At the r²SCAN+rVV10, harmonic level, As2Te2Se (R-3m) (remark: relaxed again to a volume 8% larger than its try's) shows a min. optical phonon freq. at Γ (DFT-r2SCAN, neg. if imag.) of 51 cm-1, a largest vibrational wavenumber at the Brillouin-zone centre (r2SCAN, LO shift omitted) of 224 cm-1, a lowest cell-doubling phonon frequency (r2SCAN, negative if imaginary) of 14 cm-1, a most negative vibrational frequency with the r2SCAN meta-GGA (0 if all frequencies are real) of 0 cm-1, a phonon cutoff frequency from r2SCAN of 224 cm-1 and a r²SCAN mean phonon frequency of 110 cm-1.
According to r²SCANh, Cu8TlAl27As18Se18 (P-4m2, tetragonal) has a magnetization M of 0.00 μB/atom.
At the r²SCAN level, WRh2Zn (I4/mmm) shows a crystallographic density Dx of 13.46 g/cc, a formation energy ΔEcp relative to the most competing phases of 104 meV/atom, an E_coh per atom of 5.33 eV atom⁻¹ and a density of states at the Fermi level of 0.44 per eV per atom.
According to r²SCAN, the (10-10) surface of CaRh3B2 (P6/mmm) has a surface energy of 1.92 J/m².
At the G0W0 with spin-orbit coupling level, Mg2CdTe3 (Cc, monoclinic) shows a calculated energy gap of 3.03 eV.
At the r²SCAN+rVV10 level, Pb31MoSe32 (I4/mmm, tetragonal) (remark: the magnetic order is undecided) shows a maximum atomic magnetic moment μ_max of 2.40 Bohr magnetons, a saturation magnetisation μ_0M_s of 0.02 T, an absolute DOS spin polarization at EF of 44 % and a magnetic energy difference ΔE = E_other − EFM (lowest-energy other order) of 0.0 meV per magnetic atom.
According to r²SCAN, the (210) surface plane of Nb3Tc (P4/mmm, tetragonal) has a surface energy of 2.88 J/m².
At the r²SCAN+rVV10 level, Al2Te3 (Cc) shows a V/N of 31.7 Å3/atom.
At the HSE level, ZrW2O8 (C2/c, monoclinic) shows a calculated energy gap of 5.09 eV. When ZrW2O8 (P213) is measured, the band gap is 4.0 eV.
At the r²SCAN+rVV10 level, the (10-14) surface plane of Sc2AsTe (R-3m, rhombohedral) shows a work function Φ of 3.53 eV.
At the r²SCAN level, the (110) surface plane of SrGa2B2O7 (Cmcm, orthorhombic) shows an ionization potential of 6.57 eV.
At the HSE level, Ra3WN4 (Pbca) shows a calculated minimum direct band gap of 2.60 eV.
At the r²SCAN+rVV10 level, LaAsO4 (P2_1/c, monoclinic) shows a formation energy from the elements of -2.54 eV atom⁻¹. Experimentally, it has a formation enthalpy of -1556.9 kJ/mol (298 K).
At the HSE level, Li4GaF7 (F-43m, cubic) shows a calculated energy gap of 8.81 eV.
According to HSE, AlRuO4 (P2_1/c, monoclinic) has a magnetization M of 0.00 μB/atom.
At the a search for surface states (r²SCAN+rVV10) level, B3 BeTe shows a calculated surface electronic gap from a semilocal exchange-correlation functional of 1.94 eV.
At the r²SCAN level, Fe_i in ScZr3N4 (Pm-3m, cubic) (remark: with the framework broken) shows a binding energy of an extra iron atom to the host lattice of -6.41 eV.
At the r²SCAN level, the (001) surface of Zr2Nb2Rh (I4/mmm) shows a work function Φ of 3.59 eV.
At the the study of a defect (r²SCAN, against HSE06's band edges) level, Ni_Sn in ordered Sn0.5Ge0.25Si0.25 (I-42d, tetragonal) shows an E_f(defect) at EF = (EV + EC)/2 for the most favorable chemical potentials of 2.10 eV.
At the r²SCAN+rVV10 level, the (110) surface plane of Pd2AuBi (Fm-3m, cubic) shows a work function Φ of 4.72 eV.
At the G0W0 from r²SCAN (with r²SCAN's spin-orbit coupling added) level, Sr3B2S6 (C2/c) shows a calculated G0W0+SOC direct band gap of 4.22 eV and a calculated energy difference between the lowest direct and fundamental quasiparticle gaps (G₀W₀ including spin–orbit coupling) of 0.02 eV.
According to r²SCAN+rVV10, the (001) surface plane of BeGeP2 (I-42d, tetragonal) has a surface energy of 1.42 J/m².
At the r²SCAN+U+rVV10 level, murdochite-type Ni6MnO8 (Fm-3m) shows a G of 98 GPa and a Young's modulus of 251 GPa.
At the HSE level, CaMgGe2O6 (C2/c, monoclinic) shows an n-type Fermi surface complexity factor Nv*K* from HSE06 of 1, a smallest principal electron effective mass (HSE06) of 0.39 m_0, a me* (HSE06, heaviest direction) of 0.43 m_0, a minimum same-k energy spacing from the lowest conduction band to the next near the conduction band minimum in HSE06 of 2.06 eV, an assured electron complexity factor (HSE06) of 1 and an assured electron DOS mass mde calculated with the HSE06 hybrid functional of 0.40 m_0.